First-principles data

[r2SCAN] garnet-type In2Ca3Si3O12: electronic permittivity = 3.23, ionic permittivity = 6.32, refractive index = 1.80, birefringence = 0.000, reflectance below the gap = 0.081, electronic polarisability = 23.9 Å³ per formula unit; vs measured: refractive index = 1.775 (at 589 nm)
[r2SCAN and r2SCAN+rVV10] orthorhombic AlPS4 (space group P222): electronic permittivity = 3.81, ionic permittivity = 1.09, refractive index = 1.95, birefringence = 0.095, reflectance below the gap = 0.104, electronic polarisability = 17.5 Å³ per formula unit
[r2SCAN] Ba2CaTeO6 (space group Fm-3m): electronic permittivity = 3.68, ionic permittivity = 13.4, refractive index = 1.92, birefringence = 0.000, reflectance below the gap = 0.099, electronic polarisability = 16.8 Å³ per formula unit
[r2SCAN] In2S3 (space group I41/amd): electronic permittivity = 6.35, ionic permittivity = 6.24, refractive index = 2.52, birefringence = 0.004, reflectance below the gap = 0.187, electronic polarisability = 18.4 Å³ per formula unit; vs measured: electronic permittivity = 6.5; In2S3 (γ, P-3m1): refractive index = 3.06 (300 K, As-doped)
[HSE06] cubic perovskite BaLiF3: electronic permittivity = 2.44, refractive index = 1.56, birefringence = 0.000, reflectance below the gap = 0.048, electronic polarisability = 4.88 Å³ per formula unit; vs measured: refractive index = 1.544 (at 632.8 nm)
[HSE06] triclinic SrSc2Se4O12 (space group P-1): electronic permittivity = 3.19, refractive index = 1.79, birefringence = 0.129, reflectance below the gap = 0.080, electronic polarisability = 29.1 Å³ per formula unit
[HSE06] KNaPrTaO5 (space group P4/nmm): electronic permittivity = 3.11, refractive index = 1.76, birefringence = 0.044, reflectance below the gap = 0.076, electronic polarisability = 13.6 Å³ per formula unit
[HSE06] trigonal CdMg4Te5 (space group P3m1): electronic permittivity = 5.30, refractive index = 2.30, birefringence = 0.022, reflectance below the gap = 0.155, electronic polarisability = 47.3 Å³ per formula unit
[HSE06] X1 phase Y2SiO5: electronic permittivity = 3.36, refractive index = 1.83, birefringence = 0.028, reflectance below the gap = 0.086, electronic polarisability = 10.5 Å³ per formula unit; vs measured: Y2SiO5 (C2/c): electronic permittivity = 3.16 (greatest principal value, infrared generalized ellipsometry), refractive index = 1.785 (single crystal, at 633 nm, printed as n_xy)
[HSE06] orthorhombic perovskite HfCaO3: electronic permittivity = 3.86, refractive index = 1.96, birefringence = 0.014, reflectance below the gap = 0.106, electronic polarisability = 7.40 Å³ per formula unit
[HSE06] rhombohedral BiTa3P6O24 (space group R3): electronic permittivity = 3.00, refractive index = 1.73, birefringence = 0.026, reflectance below the gap = 0.072, electronic polarisability = 47.3 Å³ per formula unit
[r2SCAN] monoclinic Nd3Si2S8Br (space group C2/c): electronic permittivity = 5.68, ionic permittivity = 8.14, refractive index = 2.38, birefringence = 0.064, reflectance below the gap = 0.167, electronic polarisability = 48.1 Å³ per formula unit
[r2SCAN+U and HSE06] monoclinic NiS3O9 (space group Cc): electronic permittivity = 2.54, ionic permittivity = 2.62, refractive index = 1.59, birefringence = 0.097, reflectance below the gap = 0.053, electronic polarisability = 14.7 Å³ per formula unit
[HSE06] tetragonal Au2CdF8 (space group P4/mcc): electronic permittivity = 2.53, refractive index = 1.59, birefringence = 0.067, reflectance below the gap = 0.052, electronic polarisability = 13.8 Å³ per formula unit
[r2SCAN] BiScIn2O6 (space group R3): electronic permittivity = 5.07, ionic permittivity = 19.7, refractive index = 2.25, birefringence = 0.068, reflectance below the gap = 0.148, electronic polarisability = 18.3 Å³ per formula unit
[r2SCAN+U and HSE06] brownmillerite-type FeMnCa2O5: electronic permittivity = 4.35, ionic permittivity = 9.95, refractive index = 2.09, birefringence = 0.032, reflectance below the gap = 0.124, electronic polarisability = 13.9 Å³ per formula unit
[HSE06] TiO2-II (space group Pbcn): electronic permittivity = 5.92, refractive index = 2.43, birefringence = 0.205, reflectance below the gap = 0.174, electronic polarisability = 4.55 Å³ per formula unit; vs measured: TiO2 (phase not stated): refractive index = 2.71 (polymorph); TiO2 (rutile, P42/mnm): electronic permittivity = 7.3 (square of refractive index), size of the birefringence = 0.287 (visible)
[r2SCAN] chalcopyrite GaAgS2: electronic permittivity = 6.25, ionic permittivity = 2.79, refractive index = 2.50, birefringence = 0.061, reflectance below the gap = 0.184, electronic polarisability = 13.1 Å³ per formula unit; vs measured: electronic permittivity = 5.7 (optical reflectivity), refractive index = 2.4 (chalcopyrite, mid-infrared), size of the birefringence = 0.054 (ne < no)
[HSE06] monoclinic IrAg2F6 (space group C2/m): electronic permittivity = 3.06, refractive index = 1.75, birefringence = 0.052, reflectance below the gap = 0.074, electronic polarisability = 12.9 Å³ per formula unit
[r2SCAN] Ba3HfSn2O9 (space group P-3m1): electronic permittivity = 4.24, ionic permittivity = 16.7, refractive index = 2.06, birefringence = 0.001, reflectance below the gap = 0.120, electronic polarisability = 26.5 Å³ per formula unit
[HSE06] monoclinic NbTbO4 (space group C2/c): electronic permittivity = 4.26, refractive index = 2.06, birefringence = 0.102, reflectance below the gap = 0.121, electronic polarisability = 9.26 Å³ per formula unit
[r2SCAN+U and HSE06] monoclinic NiMg2O3 (space group C2/m): electronic permittivity = 3.51, ionic permittivity = 6.53, refractive index = 1.87, birefringence = 0.010, reflectance below the gap = 0.092, electronic polarisability = 6.02 Å³ per formula unit
[HSE06] orthorhombic Y3AsO6 (space group Cmc2_1): electronic permittivity = 3.78, refractive index = 1.94, birefringence = 0.030, reflectance below the gap = 0.103, electronic polarisability = 16.3 Å³ per formula unit
[r2SCAN and HSE06] monoclinic Gd2Si4CN6 (space group P2_1/c): electronic permittivity = 5.19, ionic permittivity = 11.7, refractive index = 2.28, birefringence = 0.041, reflectance below the gap = 0.152, electronic polarisability = 21.4 Å³ per formula unit